Calculated properties

With r2SCAN+rVV10, we obtain for AuCr2Te4 (space group Fd-3m) an atomic volume of 26.2 Å³ per atom. Calculations on Ni2Pd5 (space group I4/mmm) with r2SCAN yield an atomic volume of 13.8 Å³ per atom. Experiment gives Rb2ZrCl6 (Fm-3m) a volume of 29.29 Å³/atom (diffraction). Calculations on vacancy-ordered double perovskite Rb2ZrCl6 (space group Fm-3m) with r2SCAN+rVV10 yield an atomic volume of 28.2 Å³ per atom. Calculations on Sc5Ir4Sn (space group P4/mmm) with r2SCAN yield an atomic volume of 17.9 Å³ per atom. As measured, MoGe2 (Pnma) has a volume of 15.65 Å³/atom (diffraction). Calculations on β-MoGe2 (space group I4/mmm) with r2SCAN yield an atomic volume of 15.0 Å³ per atom. With r2SCAN, we obtain for Cu3BS4 (space group I-42m) an atomic volume of 15.7 Å³ per atom. With r2SCAN, we obtain for Ti2Zn17 (space group R-3m) an atomic volume of 14.4 Å³ per atom. With r2SCAN, we obtain for ScPt2In7 (space group I4/mmm) an atomic volume of 22.5 Å³ per atom. Calculations on CaU3P4 (space group Cmmm) with r2SCAN yield an atomic volume of 23.6 Å³ per atom. Calculations on C8H22N8NiO10 (space group P-1) with r2SCAN+rVV10 yield an atomic volume of 7.9 Å³ per atom. With r2SCAN, we obtain for ZnGa3 (space group P4/mmm) an atomic volume of 17.4 Å³ per atom. Calculations on Rb3CmBr6 (space group P21/c) with r2SCAN+rVV10 yield an atomic volume of 38.5 Å³ per atom. With r2SCAN, we obtain for Ta4CoAs (space group I422) an atomic volume of 15.9 Å³ per atom. Calculations on YMg2Co9 (space group R-3m) with r2SCAN yield an atomic volume of 13.5 Å³ per atom. Calculations on HgAl2Te3S (space group P1) with r2SCAN+rVV10 yield an atomic volume of 29.8 Å³ per atom. With r2SCAN, we obtain for BaV2O4(SeO3)2·H2O (space group P21/c) an atomic volume of 13.9 Å³ per atom.